With PET-OMat-S (machine-learned potential), we obtain for a neutral vacant Ni site in Be3Ni [I4/mmm, tetragonal] (supercell size: 36 atoms, chemical potential limit: Be-rich) a defect formation enthalpy ΔH_f of 1.39 eV.
Calculations on a (001)-oriented W2MoSi6 surface [Immm, orthorhombic] (d_slab = 4.8 Å) with DFT-LDA yield an electron work function of 4.99 eV.
Experimentally, GaSe (phase not stated) has an ionisation energy of 5.4 eV. With revPBE+D3(BJ), we obtain for a 2D slab of 4H-GaSe (2L) an E_vac − E_VBM of 5.33 eV.
Calculations on a neutral vacant Co site in fluorite-type CoSi2 [Fm-3m, cubic] (supercell size: 24 atoms) with GGA-PBE yield an average nearest-neighbor outward relaxation at the defect site of -0.025 Å and a largest displacement magnitude among host-lattice atoms of 0.025 Å.
Calculations on a neutral vacant P site (site 1 of 3) in Al2PAs [Pm, monoclinic] (relative to the pure elements, supercell of 24 atoms) with GGA-PBEsol yield a defect formation enthalpy ΔH_f of 3.91 eV.
Calculations on ScAlSi2O7 [C2, monoclinic] with WC yield a directional harmonic mean hole mass ⟨1/m_h*⟩⁻¹ of 2.401 m_e.
Calculations on the (100) surface of SrAl4 [I4/mmm] (6.6 Å film) with GGA-PBEsol yield a D(E) averaged from about 0.2 eV below to about 0.2 eV above E_F of 0.510 states/eV per atom.
With GGA-PBEsol, we obtain for BeGeAs2 [P3m1, trigonal] a D(E) averaged from about 0.4 eV below to about 0.4 eV above E_F of 0.092 states/eV per atom.
Calculations on a Sb atom occupying a Sn lattice site (site 1 of 2) in Sn2WMoS8 [Pmm2, orthorhombic] (on 1 of 4 sublattice sites) with optB88-vdW (remark: doubtful: it includes the strain energy of another functional's geometry) yield a substitutional energy of 0.37 eV.
With r²SCAN, we obtain for Sn substituting for As in cubic BAs [F-43m] (1 in 27) a substitutional energy of 2.51 eV.
Calculations on Hf3Ti5N4 [Amm2] with GGA-PBEsol yield a formation energy of -1.43 eV atom⁻¹.
With MACE-MPA-0 (machine-learned potential), we obtain for a (010)-oriented Ga3AlAs4 surface [Cm, monoclinic] (d_slab = 7.9 Å) a surface formation energy of 0.53 J m⁻².
Calculations on a thin (100)-oriented layer of TaW (thickness ≈ 8 Å, V substituted for the outermost Ta) with GGA-PBEsol yield an electron work function of 3.15 eV.
Calculations on a sheet of SnTeSe with r²SCAN (remark: doubtful) yield a conduction band minimum below the vacuum level of 5.42 eV.
Measurements on Mg0.25Zn0.75O (alloy, wurtzite, P63mc) find a band gap of 3.8 eV (film, 300 K, optical absorption). Calculations on the (010) surface of MgZn3O4 [Cm] (8.1 Å film) with DFT-LDA yield a calculated band-gap energy of 1.64 eV.
With DFT-LDA, we obtain for a (010)-oriented Al5P2As2Sb surface [Imm2, orthorhombic] (d_slab = 8.1 Å) a surface formation energy of 0.90 J m⁻².